Simulation summary

Task: estimate the r2SCAN result for stishovite (silicon dioxide) (P4₂/mnm, no. 136).
Answer: calculated least direct gap 6.51 eV
As measured, it has an optical gap of 8.75 eV (single crystal, 290 K, optical absorption threshold).

Task: estimate the r2SCAN result for TcSrO₃ (Pnma, no. 62).
Answer: shear modulus 80 GPa and Young's modulus 210 GPa

Q: What does HSEsol give for CoNiAgO₄ (P2/m, no. 10)?
A: The volume is 11 Å³ per atom.

Task: estimate the PBEsol result for RhCaH₃ (Pm3̄m, no. 221).
Answer: density 5.13 g/cm³, energy above competing phases -24 meV/atom and states at Fermi level 0.17 per eV per atom

Q: What does Meep, on r²SCAN give for IrOsZr₂Sb₂ (P4̄m2, no. 115)?
A: The wire-grid extinction ratio at 365 nm is 51.9 dB and the wire-grid transmittance at 365 nm is 59 %.

Task: estimate the HSE06 result for CdBiO₃ (R3, no. 146).
Answer: calculated least direct gap 2.37 eV

Q: What does r²SCAN's bands fitted to HSE06's (with spin-orbit coupling) give for HgLi₂SiTe₄ (I4̄2m, no. 121) (temperature: 600, bands: hse06, carriers: electrons, doping: 19)?
A: The band gap of the bands used, in HSE06 with spin-orbit coupling is 1.46 eV.

Q: What does r2SCAN give for indium bismuthide (P4/nmm, no. 129)?
A: The phonon-limited resistivity at 300 K along the best direction in r2SCAN is 41.37 μΩ cm, the ratio of the highest to the lowest resistivity by direction in r2SCAN is 1.87, the phonon-limited resistivity at 77 K by Ziman's formula in r2SCAN is 11.35 μΩ cm, the rise of the phonon-limited resistivity with temperature at 300 K in r2SCAN is 0.339 % per K, the Drude lifetime of the electrons at 300 K in r2SCAN is 9.3 fs and the plasma energy in r2SCAN is 3.27 eV.